{"formula": "TaVSe₅", "sg": "Pm, monoclinic", "xc": "PET-OMAD-S (machine-learned potential)", "remark": "without LO-TO splitting", "top zone-centre optical mode [1/cm]": 395}
{"formula": "alpha-LiMgP", "case": "uniaxial strain ∥ [110]: -0.5%", "xc": "GGA-PBEsol", "remark": "without LO-TO splitting", "top zone-centre optical mode [1/cm]": 352}
{"formula": "Pt3Cu3Al2", "sg": "R-3m", "xc": "EAM (force field)", "remark": "without LO-TO splitting", "top zone-centre optical mode [1/cm]": 299}
{"formula": "Se", "sg": "P3₁21, trigonal", "case": "+1.5% (0001) biaxial strain", "expt.": "unstrained Se (chain-structured selenium, P3121): highest zone-centre phonon = 236 cm⁻¹ (powder, Raman spectroscopy)", "xc": "PBEsol+D3(BJ)", "remark": "without LO-TO splitting", "top zone-centre optical mode [1/cm]": 202}